Calculations on W2TiS5Te in Cm with rev-vdW-DF2 yield an atomic volume of 19.9 Å^3/atom.
Calculations on Mo3Pt5 in P4/mmm with SevenNet-0 (machine-learned potential) yield an atomic volume of 15.5 Å^3/atom.
With r2SCAN+D3(BJ), we obtain for C22H18N4O6S2 in P21/c (+0.5% uniaxial strain along [100]) an atomic volume of 9.8 Å^3/atom. When unstrained C22H18N4O6S2 (P21/c) is measured, the volume is 9.99 Å³/atom (123 K, diffraction).
Calculations on Al4NAs3 in Amm2 (pressure: 6 GPa) with PBEsol yield an atomic volume of 17.9 Å^3/atom.